Task: estimate the r2SCAN+rVV10 result for PbFCl-type CaHBr.
Answer: calculated band-gap energy 4.4 eV

Q: What does DD-r2SCANH with spin-orbit coupling give for TlAl2TeBr5 (space group P-1)?
A: The calculated band-gap energy is 5.7 eV.

Q: What does DFT-r2SCAN give for Mg2Ti3N5 (space group P-1)?
A: The calculated band-gap energy is 0.0 eV.

Task: estimate the DFT-r2SCAN result for Rb2LiWCl6 (space group P-6m2).
Answer: calculated band-gap energy 1.4 eV

Task: estimate the DFT-HSE06 result for Tl3TaSe4 (space group I-43m).
Answer: calculated band-gap energy 2.9 eV

Q: What does r2SCANh give for LiBaTaSe4 (space group P2/m)?
A: The calculated band-gap energy is 0.7 eV.

Task: estimate the DFT-r2SCAN result for CsCd4S4Br (space group P3m1).
Answer: calculated band-gap energy 1.8 eV

Task: estimate the DFT-HSE06 result for La3SnSe3 (space group C2).
Answer: calculated band-gap energy 0.3 eV

Measurements on Ag3SBr (cubic anti-perovskite, Pm-3m) find a band gap of 0.97 eV (film, photothermal deflection spectroscopy).
Q: What does DFT-HSE06 give for antiperovskite Ag3SBr?
A: The calculated band-gap energy is 2.0 eV.

Q: What does DFT-r2SCAN give for HgCdO2 (space group C2/m)?
A: The calculated band-gap energy is 1.0 eV.

Q: What does DFT-HSE06 give for LiBeBN2 (space group P3m1)?
A: The calculated band-gap energy is 5.4 eV.

Q: What does DFT-HSE06 give for CaHf3Se6Cl2 (space group R-3m)?
A: The calculated band-gap energy is 1.4 eV.

Q: What does DFT-HSE06 give for LuBi(BO3)2 (space group C2/m)?
A: The calculated band-gap energy is 4.9 eV.

Task: estimate the HSEsol result for BaSrHg2O4 (space group P2/m).
Answer: calculated band-gap energy 3.6 eV

Task: estimate the DFT-r2SCAN result for H30Si14C6O25 (space group R-3).
Answer: calculated band-gap energy 7.3 eV

Task: estimate the DD-r2SCANH with spin-orbit coupling result for Ba2PbHfO6 (space group Fm-3m).
Answer: calculated band-gap energy 4.8 eV

Task: estimate the DFT-HSE06 result for Si2P3H5 (space group R3).
Answer: calculated band-gap energy 4.3 eV

Task: estimate the DFT-HSE06 result for KTiBr5 (space group R32).
Answer: calculated band-gap energy 2.9 eV

Task: estimate the DFT-r2SCAN result for Rb8LaFe (space group P-3m1).
Answer: calculated band-gap energy 0.0 eV

Task: estimate the DFT-r2SCAN result for SrPd2Au3 (space group P6/mmm).
Answer: calculated band-gap energy 0.0 eV

Q: What does r2SCAN+U give for Rb2CrO3 (space group Cmcm)?
A: The calculated band-gap energy is 1.6 eV.

Q: What does DFT-HSE06 give for Ti2N2IBr (space group Pmm2)?
A: The calculated band-gap energy is 0.5 eV.

Task: estimate the r2SCAN+rVV10 result for La3BiSe3 (space group Cc).
Answer: calculated band-gap energy 0.9 eV

Task: estimate the DFT-HSE06 result for TlPb2SbTe4 (space group R3m).
Answer: calculated band-gap energy 0.5 eV